| crystal | symmetry | case | method | remark | result | experiment |
|---|---|---|---|---|---|---|
| monoclinic YSc2N3 | C2/m | C(N) defect (site 2 of 2), 1-in-15 replacement | r2SCAN meta-GGA | doubtful: the moment doesn't fit the electron count, so bands are partly filled on this k-mesh | theoretical max. energy gap near EF 0.268 eV; theoretical E_gap (HOMO-LUMO) 0.000 eV | - |
| triclinic SiGe3S4Se4 | P1 | - | GGA-PBE | - | theoretical max. energy gap near EF 1.423 eV; theoretical E_gap (HOMO-LUMO) 1.423 eV | - |
| tetragonal Pb2MoWO8 | I-4 | - | HSE06@PBE | - | theoretical max. energy gap near EF 4.203 eV; theoretical E_gap (HOMO-LUMO) 4.203 eV | - |
| hexagonal ordered In0.25Ga0.75N | P63mc | - | GGA-PBE | - | theoretical max. energy gap near EF 1.170 eV; theoretical E_gap (HOMO-LUMO) 1.170 eV | In0.25Ga0.75N (alloy, P63mc): band gap 2.55 eV (film, 105 nm, 295 K, optical transmission) |
| cubic Li3NbS4 | P-43m | As(S) defect, x_As = 25% | rSCAN | - | theoretical max. energy gap near EF 2.002 eV; theoretical E_gap (HOMO-LUMO) 0.000 eV | - |
| SnGeO4 | Cmmm | V substituting for Sn, 1 in 4 | HSE06 hybrid DFT | doubtful | theoretical max. energy gap near EF 3.087 eV | - |
| 8H-carborundum | - | Al(Si) defect (site 1 of 4), x_Al = 4.17% | DFT-LDA | - | theoretical max. energy gap near EF 1.400 eV; theoretical E_gap (HOMO-LUMO) 0.000 eV | undoped SiC (8H, P63mc): band gap 2.86 eV (indirect, exciton gap) |
| WO3 | Pm-3m | - | HSEsol | - | theoretical max. energy gap near EF 1.605 eV; theoretical E_gap (HOMO-LUMO) 1.605 eV | WO3 (P21/c): band gap 2.75 eV |
| ScInAlGaO6 | R3 | neutral Ga vacancy, 40-atom cell | GGA-PBEsol | - | theoretical max. energy gap near EF 2.630 eV; theoretical E_gap (HOMO-LUMO) 0.015 eV | - |
| chalcopyrite lithium gallium diselenide | - | - | HSE06@PBE | - | theoretical max. energy gap near EF 3.065 eV; theoretical E_gap (HOMO-LUMO) 3.065 eV | band gap 3.4 eV (powder, optical band gap) |
| trigonal ordered MoSe1.5Te0.5 | P3m1 | - | HSE06@PBE | - | theoretical max. energy gap near EF 1.047 eV; theoretical E_gap (HOMO-LUMO) 1.047 eV | MoSe1.5Te0.5 (alloy, P63/mmc): optical gap 1.42 eV (1 layer, photoluminescence peak) |
| tetragonal rutile tin(IV) oxide | - | - | GGA-PBEsol | doubtful | theoretical max. energy gap near EF 1.006 eV; theoretical E_gap (HOMO-LUMO) 1.006 eV | band gap 3.6 eV (n-type) |
| Bi2O2Se | I4/mmm | - | PBE0 | - | theoretical max. energy gap near EF 1.661 eV; theoretical E_gap (HOMO-LUMO) 1.661 eV | - |
| trigonal CdZn5S6 | P3m1 | V(S)^× defect (site 6 of 6), periodic cell with 36 atoms | HSE06@PBE | - | theoretical max. energy gap near EF 2.545 eV; theoretical E_gap (HOMO-LUMO) 2.545 eV | - |
| Mg5ZnO6 | C2/m | neutral Mg vacancy (site 3 of 3), 24-atom cell | GGA-PBE | - | theoretical max. energy gap near EF 3.477 eV; theoretical E_gap (HOMO-LUMO) 0.000 eV | - |
| Al4Se3S | R3m | Ga substituting for Al (site 1 of 4), 1 in 16 | PBE+D4 | - | theoretical max. energy gap near EF 1.141 eV; theoretical E_gap (HOMO-LUMO) 1.141 eV | - |